Computed values

Formula; Symmetry; System; Functional; Remark; Result; observed
orthorhombic Mo2FeCoIr4; Pmmm; 2 + 2 superlattice; WC; -; density of states within about 0.4 eV of the Fermi level 0.886 states/eV per atom; -
rhombohedral Bi; R-3m; -; PBEsol; -; volume 34.4 Å³/atom; volume 34.99 Å³/atom (4 K, diffraction)
Pt4CoNi; P4/nmm; 2 + 2 superlattice; PBEsol+DMFT; -; "largest lasting moment of a d shell in the paramagnet 1.326 μB; largest instantaneous moment of a d shell 1.799 μB; mass enhancement of the quasiparticles 2.087"; -
trigonal Ni2Zn2Ge; P-3m1; -; optB88-vdW; -; density of states within about 0.4 eV of the Fermi level 0.457 states/eV per atom; -
monoclinic ordered MgSn0.5Si0.5N2; Cm; 1 + 1 superlattice; PET-OMAD-S+D3(BJ) (machine-learned potential); -; volume 12.1 Å³/atom; -
hexagonal BaAuSi; P-6m2; -; PBEsol; -; density of states within about 0.4 eV of the Fermi level 0.690 states/eV per atom; -
cubic ordered Mo3Mg0.5Cd0.5; Pm-3; 1 + 1 superlattice; BLYP; doubtful: it includes the strain energy of another functional's geometry; formation energy 0.29 eV/atom; -
CsMnBr3; P63/mmc; -; r²SCAN; not the ground state; volume 33.3 Å³/atom; volume 32.76 Å³/atom (diffraction)